Calculated properties

NaBiF6 (Fm-3m, no. 225)
functional: SevenNet-0 (machine-learned potential)
formation energy: -2.11 eV per atom

WTaSi$_{4}$, (010) slab, ~8 Å thick ({001} of the parent tetragonal lattice)
functional: LDA (VWN)
remark: doubtful
density of states within about 0.2 eV of the Fermi level: 0.397 states/eV per atom

silicon disulfide (SiS$_{2}$) (Pa$\bar{3}$)
functional: revPBE
volume: 16.4 Å³ per atom
lab value: SiS2 (I-42d): volume 21.34 Å³/atom (diffraction)

Na3AgIn2 (Fd-3m), neutral Ag vacancy, 24-atom cell, from the pure elements
functional: LDA
remark: doubtful: it includes the strain energy of another functional's geometry
formation energy: 0.83 eV

Sc2SeTe2 (P-6m2), (11-20) surface, 4.4 Å film
functional: PBE
surface energy: 0.46 J/m²

Bi$_{2}$Sb$_{2}$Se$_{3}$STe$_{2}$ (Pm), two-dimensional crystal, thickness 1 layer
functional: PBE+D3
mean electron effective mass: 0.11 electron masses

SnPdZr (1 1 0) surface (F$\bar{4}$3m), t$_{film}$ = 11.2 Å
functional: PBEsol
computed band gap: 0.00 eV

cuprostibite (dicopper antimonide), (0 0 1) face, t$_{film}$ = 6.1 Å
functional: PBE
surface energy: 0.41 J/m²